r²SCAN+D4 run on In2B3N5 [I-4m2, #119] finished: heat of formation = -0.29 eV/atom
DFT (LDA) run on β-HgS [F-43m] finished: volume = 24.8 A^3/atom; vs measured: volume 25.05 Å³/atom (diffraction)
DFT (LDA) run on NbTiSi [I4/mmm, #139], at the lattice parameters of HfTiSi finished: density of states within about 0.2 eV of the Fermi energy = 0.768 states/eV per atom
hybrid DFT (HSE06) run on MgCdZn3S5 [R3m, #160], +2% axial strain in the [1-100] direction finished: calculated lowest direct band-gap energy E_dir = 2.830 eV
hybrid DFT (HSE06) run on TiW2Sb [P4_2/mmc, #131] finished: density of states within about 0.2 eV of the Fermi energy = 0.408 states/eV per atom
DFT (LDA) run on CaAl2SeTe3 [P1] (remark: doubtful) finished: directionally averaged hole effective mass (harmonic mean) = 0.903 m₀
DFT (r2SCAN) run on IrAsTe [Pmn2_1, #31] (remark: doubtful: the gap is so narrow that the bands may be inverted) finished: directionally averaged hole effective mass (harmonic mean) = 0.269 m₀
r²SCAN+D3(BJ)-ATM run on monoclinic CaGe2O5 finished: heat of formation = -2.32 eV/atom